Simulation summary

formula; space group; system; functional; average volume per atom [Å³/atom]; experiment
SnGe2SiO8; Pmmm; -1.5% biaxial strain in the (001) plane; PBE; 9.8; -
LaTi2SbO6; Cm; -; PBEsol; 12.3; -
scandium tantalate; Cmc21; at 10 GPa; r2SCAN; 11.8; -
SrAgMnAs2; I-4m2; -; PBEsol; 20.9; -
Ag2PbGeTe4; Ama2; -1.6% biaxial strain in the (001) plane; r2SCAN; 31.2; -
Al6NP3Sb2; P3m1; at 6 GPa; PET-OMAD-S (machine-learned potential); 19.7; -
LaYSc2O6; I-42m; -; PBEsol; 12.6; -
HfNbCrN3; P3m1; +1% uniaxial strain along [0001]; PBEsol; 10.1; -
copper; Fm-3m; -; PBEsol; 11.2; volume 11.49 Å³/atom (180 K, diffraction)
epsilon-indium monoselenide; -; -; PET-OMat-S+D3(BJ) (machine-learned potential); 29.3; -
ordered Sn0.25Ge0.75S0.5Se0.5; Pm; +1.6% biaxial strain in the (001) plane; rVV10; 25.1; -
bismuth; P4/nmm; at 4.5 GPa; PBE; 31.7; Bi (R-3m) at ambient pressure: volume 34.99 Å³/atom (4 K, diffraction)